{"formula": "Al2AsSb", "sg": "P-4m2", "case": "+0.75% biaxial strain in the (001) plane", "xc": "DFT-r2SCAN", "mean electron effective mass [electron masses]": 0.18}
{"formula": "C15 LaRh2", "case": "at the lattice parameters of LaPt2", "xc": "DFT-PBEsol", "resistivity at 300 K [μΩ cm]": 34.0}
{"formula": "MgZnSSe", "sg": "P3m1", "xc": "MS2", "mean electron effective mass [electron masses]": 0.20}
{"formula": "Zr2NbCN2", "sg": "P-3m1", "xc": "SevenNet-0 (machine-learned potential)", "formation energy [eV per atom]": -1.21}
{"formula": "Nb3CN2", "sg": "I4/mmm", "xc": "rev-vdW-DF2", "density of states within about 0.2 eV of the Fermi level [states/eV per atom]": 0.458}
{"formula": "CsRbO6Br2", "sg": "R3m", "xc": "PBEsol+D3(BJ)", "hole mass (harmonic mean over directions) [m_e]": 2.260}
{"formula": "antifluorite Li2S", "case": "-2.4% isotropic strain within the (111) plane", "xc": "DFT-PBE", "hole mass (harmonic mean over directions) [m_e]": 0.708}
{"formula": "rock-salt CaO", "case": "-0.8% [111] uniaxial strain", "xc": "rev-vdW-DF2", "mean electron effective mass [electron masses]": 0.55, "measured": "unstrained CaO (phase not stated): electron mass 0.5 m_e (700 K, Hall mobility)"}
{"formula": "WTaC2", "sg": "P3m1", "xc": "DFT-PBEsol", "volume [Å³ per atom]": 13.1}
{"formula": "MgGeN2", "sg": "P3m1", "case": "-1.5% isotropic strain within the (0001) plane", "xc": "DFT-PBEsol", "calculated smallest direct gap [eV]": 0.381, "measured": "MgGeN2 (Pna21): band gap 4.28 eV (film, optical transmittance)"}
{"formula": "TaCoNiAl", "sg": "P4mm", "xc": "DFT-r2SCAN", "bulk modulus [GPa]": 210}
{"formula": "VTaN2", "sg": "Imm2", "xc": "PET-OMat-S (machine-learned potential)", "lowest optical phonon at the zone centre (negative if imaginary) [cm⁻¹]": 273.8}